Computed values

compound  space group  case  experiment  method  mean atomic volume [A^3/atom]
WMoCSi  Pmm2  +1% biaxial strain in the (100) plane  -  PBE  13.1
FeSeS  Pmn21  +1.2% biaxial strain in the (100) plane  -  PET-OMAD-S (machine-learned potential)  14.7
Nb2CSi  Pmc21  -  -  PET-OMAD-S (machine-learned potential)  13.8
Li2SrNb2O7  I4/mmm  -  volume = 11.76 Å³/atom (diffraction)  PBE  12.3